First-principles data

Crystal & Space group & System & Functional & Volume [Å³ per atom] & measured \\
\hline
TiYSc$_2$O$_6$ & #155 & at 10 gigapascals & SevenNet-l3i5+D3(BJ) (machine-learned potential) & 11.4 & - \\
Ga$_3$P$_2$As & #156 & - & PET-MAD-S 1.6 (machine-learned potential) & 21.1 & - \\
B2 RuAl & - & at 3 gigapascals & DFT (r2SCAN) & 13.1 & RuAl (Pm-3m) at ambient pressure: volume = 13.39 Å³/atom (diffraction) \\
SrCd & Pm-3m & - & MACE-MPA-0 (machine-learned potential) & 33.9 & volume = 32.07 Å³/atom (diffraction) \\
Li$_2$AgSb & #63 & - & WC & 20.1 & Li2AgSb (F-43m): volume = 17.83 Å³/atom (diffraction) \\
Li$_2$AgHF$_2$ & #164 & - & SevenNet-l3i5 (machine-learned potential) & 10.7 & - \\
LaPt3B & P6/mmm & +1.6% biaxial strain in the (0001) plane & DFT (PBE) & 17.2 & - \\
PdSi & F-43m & at 12 GPa & DFT (PBE) & 18.4 & PdSi (Pnma) at ambient pressure: volume = 14.65 Å³/atom (diffraction) \\